Computed values

formula & space group & system & experimental value & method & remark & calculated minimum direct band gap [eV] \\
\hline
CsHO & Cmc21 & - & - & GW (G0W0@PBE) & - & 5.936 \\
MgHg$_2$ZnTe$_4$ & P3m1 & - & - & PBEsol & doubtful: the gap is so narrow that the bands may be crossed or inverted & 0.085 \\
SnGe$_2$SiS$_8$ & P$\bar{4}$ & - & - & HSE06 & - & 3.650 \\
bismuth sulphide & P2$_1$/m & - & Bi2S3 (Pnma): smallest direct gap = 1.7 eV (electrodeposited film) & HSE06 & doubtful: it relaxed to a cell whose proportions differ from the given one's by over 8% & 2.162 \\
AlSbF$_6$ & C2/m & - & - & r2SCAN50 & - & 9.098 \\
RuAsSe & P2$_1$/c & - & - & r2SCAN+rVV10+SOC & - & 1.072 \\
KRhSe$_2$ & R$\bar{3}$m & - & - & PBEsol & - & 0.895 \\
W$_3$MoS$_3$Se$_5$ & P3m1 & (0001) in-plane biaxial strain of +1% & - & GFN1-xTB (tight binding) & doubtful: it relaxed to a cell whose proportions differ from the given one's by over 8% & 0.854 \\
Y$_2$SSe$_2$ & Immm & - & - & TASK & - & 2.682 \\
Cu$_2$HgGeSe$_2$Te$_2$ & Fmm2 & under biaxial strain of +1.6% in the (010) plane, other dimensions fixed & - & HSE06 & doubtful & 0.350 \\
Be$_2$GeSiP$_4$ & I$\bar{4}$ & - & - & PBE0 & - & 2.590 \\
In$_2$Al$_3$N$_5$ & R$\bar{3}$m & at 7.5 GPa & - & mBJ & - & 3.607 \\
PbN3Cl & P2_1/m & - & - & HSE06 & - & 3.770 \\
MgGa$_2$SnO$_6$ & P$\bar{3}$m1 & - & - & r2SCAN+D3(BJ) & - & 1.103 \\
HfTeSe & C2/m & under biaxial strain of +1.5% in the (100) plane, other dimensions fixed & - & MS-PBEl & doubtful: the gap is so narrow that the bands may be crossed or inverted & 0.361 \\
InGa$_3$NP$_2$As & Pmm2 & (001) in-plane biaxial strain of -1.5% & - & CAM-B3LYP & - & 3.217 \\
WO2F2 & Cmcm & - & - & HSEsol & - & 5.461 \\
MgMoSe$_4$ & C2/c & under biaxial strain of +3% in the (010) plane, other dimensions fixed & - & HSE03 & - & 0.576 \\
Cu$_4$SnSiS$_6$ & Cm & (001) in-plane biaxial strain of -3.6% & unstrained Cu2Sn0.5Si0.5S3 (alloy, Cc): band gap = 1.4 eV & LDA & - & 0.381 \\
MgTiRhIn & F-43m & - & - & GW (G0W0@r2SCAN) & - & 1.374 \\
SrCaMgS3 & C2/c & on the lattice of SrCaMgSe3 & - & PBEsol & - & 2.490 \\
elemental phosphorus & Amm2 & - & P (A17, Cmce): band gap = 0.3 eV & HSE06+D3(BJ) & - & 1.819 \\
K2HfCl2I4 & C2/m & +2.4% uniaxial strain along [001], other dimensions held & - & evGW@r2SCAN & - & 5.121 \\
SnSi$_7$ & I$\bar{4}$2m & (001) in-plane biaxial strain of -2% & - & HSE03 & - & 1.083 \\